{"compound": "orthorhombic Sn₃Ce₄O₄", "space_group": "Amm2", "method": "DFT-r2SCAN", "maximum local magnetic moment [μ_B]": 0.86, "magnetisation μ_0M [T]": 0.00, "absolute value of the spin polarization at E_F [%]": 0.00, "ferromagnetic stabilization energy relative to the lowest competing magnetic order [meV per magnetic atom]": -5}
{"compound": "orthorhombic ZnMg₃S₄", "space_group": "Pmn2₁", "method": "r2SCANh", "heat of formation [eV/atom]": -1.51}
{"compound": "Ti6ON2", "space_group": "P42/mnm", "system": "(110) surface", "method": "r2SCAN+rVV10", "E_vac − E_F [eV]": 3.70}
{"compound": "tetragonal Pd₄Fe₃", "space_group": "I4/mmm", "method": "DFT-r2SCAN", "maximum local magnetic moment [μ_B]": 3.30, "magnetisation μ_0M [T]": 1.30, "absolute value of the spin polarization at E_F [%]": 59, "ferromagnetic stabilization energy relative to the lowest competing magnetic order [meV per magnetic atom]": 9}
{"compound": "orthorhombic GeTa₃Te₆", "space_group": "Pnma", "method": "r2SCAN+rVV10", "bulk modulus B [GPa]": 39}
{"compound": "triclinic SnZn₁₅Ge₁₆As₈P₂₄", "space_group": "P1", "method": "r2SCANh", "heat of formation [eV/atom]": -0.24}
{"compound": "tetragonal W₂B", "space_group": "I4/mcm", "method": "DFT-PBEsol", "total magnetic moment per atom [Bohr magnetons per atom]": 0.00}
{"compound": "In5As3Se3", "space_group": "P31m", "system": "(10-10) surface", "method": "DFT-r2SCAN", "surface energy per unit area [J m-2]": 0.46}
{"compound": "orthorhombic Zr₂BN", "space_group": "Cmcm", "method": "DFT-r2SCAN", "bulk modulus B [GPa]": 210}
{"compound": "monoclinic Al₂SiTe", "space_group": "C2/m", "method": "DFT-r2SCAN", "D_calc [g/cm3]": 3.26, "energy relative to competing phases [meV atom⁻¹]": 45, "cohesive energy (E_coh) [eV/atom]": 3.72}
{"compound": "tetragonal SnZnMgO₄", "space_group": "P4₁22", "method": "DFT-HSE06", "theoretical min. direct gap [eV]": 4.18}
{"compound": "monoclinic ZrF₄", "space_group": "P2₁/c", "system": "point defect Naᵢ", "method": "the study of a defect (r2SCAN, against HSE06's band edges, with one trapped carrier's self-interaction removed)", "formation energy of the defect with the Fermi level at mid-gap, under growth conditions that favour it [eV]": -1.79, "E_f(Na_i) at E_F = E_VBM + E_g/2 with μ_Na at its elemental value [eV]": -3.12}
{"compound": "CsGaBi", "space_group": "P4/nmm", "system": "(001) surface", "method": "r2SCAN+rVV10", "E_vac − E_F [eV]": 1.41}
{"compound": "tetragonal CuMgAs", "space_group": "P4/nmm", "experiment": "volume = 16.31 Å³/atom (diffraction)", "method": "DFT-r2SCAN", "cell volume per atom [Å^3/atom]": 16.4}
{"compound": "(100)-oriented tetragonal Rh₂LiSi₂ surface", "space_group": "P4/mbm", "method": "DFT-PBEsol", "surface energy per unit area [J m-2]": 1.54}
{"compound": "(011̄2)-oriented rhombohedral ZrSnNb₂P₆O₂₄ surface", "space_group": "R3", "method": "DFT-r2SCAN", "surface energy per unit area [J m-2]": 0.99}